First-principles data

ZrCoSi (space group Pnma); DFT (PBE); lattice parameter a: 6.474 Å; cell length b: 3.859 Å; c-axis lattice parameter: 7.123 Å
ordered Si0.25Ge0.75O2 (space group Immm), pressurized to 4.5 GPa; DFT (PBEsol); electron effective mass m*: 0.30 m₀
BaCaPb2O6 (space group P4/mmm); DFT (LDA) (remark: doubtful); density of states within about 0.2 eV of the Fermi energy: 0.069 states/eV per atom
Cd3PSb (space group Pmm2), under biaxial strain of -1% in the (001) plane; DFT (PBEsol); d_max from Cd to its first coordination shell: 3.549 Å; relative change in the (001) interplanar spacing: 1.066 %
LiCuS (space group F-43m), pressurized to 8 GPa; PBEsol+U; mean atomic volume: 12.8 Å^3/atom
ordered Cs0.5Rb0.5InBr0.5Cl2.5 (space group Imm2); DFT (PBEsol); formation energy: -1.46 eV/atom
Ag3CuIn2Sn2 (space group Pm); PET-OMat-S (machine-learned potential); lowest zone-center optical phonon frequency (negative if imaginary): 37.89 cm^-1
Ti4In2CN (space group P-3m1); DFT (LDA); density of states within about 0.2 eV of the Fermi energy: 0.398 states/eV per atom
Hf3AlN (space group Cmcm); DFT (PBE); density of states within about 0.2 eV of the Fermi energy: 0.482 states/eV per atom
1T-molybdenum ditelluride (space group P-3m1); SevenNet-l3i5 (machine-learned potential) (remark: doubtful: it includes the strain energy of another functional's geometry); formation energy: -0.23 eV/atom [lab value: MoTe2 (P21/m): formation enthalpy -84 kJ/mol (powder, 298.15 K, quoted from O'Hare and Hope)]
ordered GeS0.5Se0.5 (space group Amm2); rVV10; calculated energy band gap: 0.71 eV [lab value: GeS0.5Se0.5 (alloy, Pnma): band gap 1.38 eV (polarised absorption and photoreflectance)]
stishovite (silica); rigid-ion Morse (force field); energy per atom referenced to the C2/c structure: 213.2 meV per atom
ordered Ge0.5Si0.5ZrO4 (space group Imm2); SCAN (remark: doubtful: it includes the strain energy of another functional's geometry); total energy minus that of the Cmm2 configuration in which 60% of pairs are unlike: 4.420 meV per atom
scandium aluminate (ScAlO3) (space group R3c), pressurized to 7.5 GPa; DFT (PBEsol); mean atomic volume: 9.4 Å^3/atom [lab value: ScAlO3 (Pnma) at ambient pressure: volume 9.30 Å³/atom (283 K, diffraction)]
NaLaCrO4 (space group P4/nmm); PBE+U; maximum atom-resolved spin moment: 2.080 Bohr magnetons
SnGe2Se2Te (space group P-3m1); DFT (PBEsol); formation energy: -0.25 eV/atom
ordered W0.5Mo0.5Te2 (space group P-6m2), +1.6% biaxial strain parallel to (0001), zero out-of-plane strain; GW (G₀W₀@PBE); calculated energy band gap: 0.99 eV
tantalum nitride (TaN) (space group I4_1md), under biaxial strain of -1.5% in the (110) plane; DFT (r2SCAN); mean atomic volume: 10.5 Å^3/atom [lab value: unstrained TaN (P6/mmm): volume 11.28 Å³/atom (diffraction)]
Ru4CoPtNi2 (space group P4/mmm); MACE-MPA-0 (machine-learned potential); formation energy: 0.15 eV/atom
MnPt4 (space group I4/mmm); LAK; magnetization M: 0.79 μ_B/atom
ordered Ta0.75Nb0.25C (space group C2/m), +1.6% axial strain in the [010] direction; DFT (r2SCAN); lattice parameter a: 10.44 Å; cell length b: 3.211 Å; c-axis lattice parameter: 5.462 Å; crystal density: 12.59 g/cm3; mean distance to the closest neighbouring atom: 2.228 Å; distance from tantalum to the closest atom in its first coordination shell: 2.221 Å
Sr2ZrGeO6 (space group Amm2); DFT (LDA); calculated energy band gap: 2.15 eV
B2 AuCd (space group Pm-3m), +2.4% biaxial strain in the (001) plane; revPBE; density of states within about 0.2 eV of the Fermi energy: 0.257 states/eV per atom; Fermi velocity averaged over the Fermi surface: 14.87 10⁵ m/s; ΔE vs. the undeformed cell: 5.647 meV per atom; ⟨σ∥⟩ (tension positive): 1.368 GPa
Sr2TiSnO6 (space group I4/m), +1% biaxial strain in the (001) plane; DFT (PBEsol); ΔE vs. the undeformed cell: 2.035 meV per atom; ⟨σ∥⟩ (tension positive): 2.837 GPa